First-principles data

| Crystal | Symmetry | System | experimental value | Theory | Remark | Result |
|---|---|---|---|---|---|---|
| ScBiSb<sub>2</sub>Se<sub>2</sub>Te<sub>4</sub> | - | 2D form, +3% uniaxial strain along the shortest lattice vector | - | DFT (PBE) | doubtful | valence band maximum below the vacuum level 5.50 eV |
| tetragonal BaSr<sub>2</sub>Hf<sub>3</sub>O<sub>9</sub> | P4/mmm, No. 123 | - | - | DFT (r2SCAN) | - | calculated energy gap 4.27 eV |
| orthorhombic BaTiO<sub>3</sub> | - | uniaxial strain ε = +3% along [010] | - | DFT (PBEsol) | - | harmonic mean of the directional hole effective masses 1.237 m0; elastic strain energy 6.680 meV per atom; uniaxial stress (+ tensile, − compressive) 5.523 GPa |
| monoclinic FeOCl | P2/c, No. 13 | uniaxial strain ε = -1% along [100] | - | HSE03 | - | magnetization M 0.00 μB per atom |
| orthorhombic Sn<sub>4</sub>S<sub>2</sub>SeTe | Cmmm, No. 65 | - | - | PET-OMAD-S (machine-learned potential) | - | B<sub>0</sub> 51 GPa |
| trigonal GeSnS<sub>2</sub>Se<sub>2</sub> | P3m1, No. 156 | - | - | r2SCAN+D3(BJ) | - | formation energy -0.35 eV atom⁻¹ |
| CdBr<sub>2</sub> | - | 2D form | - | PET-MAD-S 1.6 (machine-learned potential) | - | wavenumber of the lowest-lying optical phonon at the Brillouin zone centre (negative if imaginary) 74.32 cm-1 |
| tetragonal GeWO<sub>5</sub> | I4mm, No. 107 | - | - | DFT (PBEsol) | - | mean atomic volume 16.1 Å³ per atom |
| PtAuAg2Zn4 | Pmmm | on the lattice of PtAuCu2Zn4 | - | revPBE | - | density of states within about 0.2 eV of the Fermi energy 0.281 states/eV per atom |
| cubic SrMnO<sub>3</sub> | - | - | a = 3.806 Å (room-temperature powder XRD) | DFT (PBEsol) | - | unit-cell parameter a 3.773 Å; theoretical density 5.889 g/cm³; nearest-neighbor distance averaged over all atoms 2.043 Å |
| AgLiS | Cmcm | -1% biaxial strain in the (010) plane | - | DFT-LDA | - | mean atomic volume 16.9 Å³ per atom |
| Mo | Im-3m | - | bulk modulus 260.7 GPa (ultrasonic interferometry) | DFT (PBE) | - | B<sub>0</sub> 257 GPa |